Calculated properties

[r2SCAN] B2CNd (R-3m): E_f = -0.5 eV per atom
[PBEsol] B2Be3CoCr3 (11-21) (P-62m): surface energy σ = 3.2 J/m2
[r2SCAN] AcAl2N3 (Cmc21): maximum thickness-extensional electromechanical coupling k_t² = 3.1 %, maximum longitudinal piezoelectric strain coefficient = 7.0 pC/N, largest e33 over all crystal orientations = 1.17 C m⁻², maximum e31,f = 1.12 C m⁻², piezoelectric voltage coefficient g33 along the direction of its maximum = 37.0 mV m/N, max. harvester FoM e31,f²/ε = 6.9 GPa
[r2SCAN] Ba2PbTiO6 (Fm-3m), (211) surface: surface energy σ = 0.9 J/m2
[r2SCAN] H3NiSc (Cmcm) (remark: the magnetic order is undecided): net magnetization = 0.1 Bohr magnetons per atom
[r2SCAN] AgClF3HSr3 (Imm2): E_f = -2.7 eV per atom
[linear response in r²SCAN] P2Ru3STi3 (P-6), spin-orbit: if heavy: λep = 0.67
[r2SCAN] silica (SiO2) (I-42d): E_f = -3.0 eV per atom; vs experiment: SiO2 (phase not stated): formation enthalpy -911 kJ/mol (298 K, crystalline)
[r2SCAN] CuYZn4 (P-6m2): ρph(300 K) along the best-conducting direction (r2SCAN) = 12.51 μΩ-cm, r2SCAN electrical resistivity anisotropy ratio (max/min) = 1.47, phonon-limited resistivity at 77 K from the Ziman formula (r2SCAN) = 2.87 μΩ-cm, phonon-limited temperature coefficient of resistivity α (r2SCAN, 300 K) = 0.353 % per K, electron transport lifetime τtr at room temperature (Drude model, r2SCAN) = 10.6 fs, Drude plasma frequency calculated with r2SCAN = 5.38 eV
[r2SCAN] cubic NiP2 (Pa-3): B0 = 157 GPa
[HSE06] NbO6TiV (Cm): computed lowest direct bandgap = 2.25 eV
[HSE06] CuAuB2Se4 (I-4): computed lowest direct bandgap = 2.47 eV
[r²SCAN+rVV10] Ge3LiTe4 (Pm-3m): net magnetization = 0.0 Bohr magnetons per atom
[HISS] Al14N15Sc (Cmc21): computed bandgap energy Eg from HISS = 5.03 eV
[r2SCAN] Be2Po3Zn (Fdd2), temperature: 300: phonon thermal conductivity along the c axis at room temperature from r2SCAN Boltzmann transport calculations = 11.38 W/(m K)
[r²SCAN+U] AgGaO12Pb2W2Zn2 (I41/acd), temperature: 300: largest eigenvalue of κ_lat (r2SCAN+U, phonon BTE, T = 300 K) = 1.16 W/(m K), directionally averaged isotopically pure lattice thermal conductivity κ_lat at room temperature from the Boltzmann transport equation with r²SCAN+U = 1.15 W/(m K), relative weight of four-phonon processes in the scattering of heat-conducting phonons at room temperature (r2SCAN+U Boltzmann transport) = 20.6 %, MFP above which phonons contribute half of κL at room temperature from the Boltzmann transport equation with r²SCAN+U = 4.5 nm, r2SCAN+U phonon thermal conductivity in the a direction at room temperature from Boltzmann transport theory = 1.16 W/(m K), κ_lat,b (300 K, BTE, r²SCAN+U) = 1.16 W/(m K)
[r²SCAN+rVV10] AgCd2AlSe4 (I-42m): E_f = -0.7 eV per atom
[rev-vdW-DF2] HfMoS2 (R3m): average volume per atom = 19 Å³/atom
[r2SCAN] Re2RuOs (P-6m2): E_f = -0.1 eV per atom
[r2SCAN] In3O4 (Fd-3m): ρ_calc = 6.82 g/cm^3, signed distance to the hull of all other phases (positive above) = 117 meV atom⁻¹, cohesive energy (E_coh) = 4.30 eV per atom, density of states at the Fermi level = 0.19 per eV per atom
[r2SCAN] O9Sc4Y2 (P63cm): net magnetization = 0.0 Bohr magnetons per atom
[harmonic phonons in HSE06 (as a correction to r²SCAN's)] copper(I) oxide (Cu2O) (C2/m), element: Cu: lowest zone-center optical phonon frequency (HSE06, imaginary shown as negative) = 31 cm-1, highest Γ-point phonon frequency without LO-TO splitting (HSE06) = 644 cm-1, phonon ω_min over cell-doubling q (HSE06, < 0 if imaginary) = 15 cm-1, HSE06 most negative phonon frequency (0 if no imaginary modes) = 0 cm-1, maximum phonon frequency (HSE06) = 660 cm-1, average phonon frequency (HSE06) = 261 cm-1; vs experiment: Cu2O (cuprite, Pn-3m): highest zone-centre phonon 605 cm⁻¹ (single crystal, infrared reflectance with Kramers-Kronig transformation)
[PBEsol] zinc-blende boron phosphide (F-43m), carriers: holes, per-atom: 0.1: superconducting Tc at 0.1 holes/atom = 1.5 K, Tc (anisotropic, 0.1 holes/atom) = 1.4 K, λ at 0.1 holes/atom = 0.37, electron-phonon-coupling-weighted log-average phonon energy at a hole concentration of 0.1 per atom = 57.7 meV
[r2SCAN] CoMnRhSi (F-43m): average volume per atom = 12 Å³/atom
[r²SCAN+rVV10] S4Se2SiW2 (P-3m1), temperature: 300: phonon thermal conductivity along the c axis at room temperature from r2SCAN Boltzmann transport calculations = 0.86 W/(m K)
[r2SCAN] LaNi2Si2 (I4/mmm): net magnetization = 0.0 Bohr magnetons per atom
[r²SCAN+rVV10] lizardite-1T (H4Mg3O9Si2): average volume per atom = 10 Å³/atom; vs experiment: volume 9.95 Å³/atom (diffraction)
[Boltzmann equation in r²SCAN+U] NaAg3Bi2Ni4V6O24 (I212121) (remark: without scattering by spins): r2SCAN+U Boltzmann-transport phonon thermal conductivity anisotropy factor (highest/lowest direction) at room temperature = 1.06, lattice thermal conductivity along the least conductive direction at room temperature (BTE, r2SCAN+U) = 1.04 W/(m K), r2SCAN+U BTE lattice thermal conductivity κ_lat at room temperature, averaged over x, y and z = 1.08 W/(m K)
[r2SCAN] Ac2H4S2Sr (I4/mmm): B0 = 59 GPa
[time-dependent r²SCAN] Li2LaAlS4 (I-42m): energy loss at the strongest EEL peak by time-dependent density functional theory = 18.6 eV
[r2SCAN] Ba2CaMg2As2F4 (I4/mmm), (103) surface: surface energy σ = 0.6 J/m2
[the Boltzmann equation for a metal (on r²SCAN's electron-phonon coupling, with PBEsol's spin-orbit correction)] B2 HfRu, spin-orbit: if heavy: intrinsic (phonon-limited) resistivity ρe-ph at room temperature (r²SCAN plus SOC correction, if any) = 5.97 μΩ-cm, electrical resistivity due to phonon scattering at room temperature in the direction of highest conductivity (r²SCAN plus any spin-orbit coupling correction) = 5.97 μΩ-cm, ρ_max/ρ_min over directions (r2SCAN, SOC-corrected where applicable) = 1.00, electron λ_mfp (300 K, r2SCAN, any SOC correction applied) = 49.0 nm, τ_Drude(300 K) = 50.0 fs, line resistivity at 8 nm linewidth and 300 K (square cross-section, r2SCAN with any spin-orbit coupling correction) = 38.4 μΩ-cm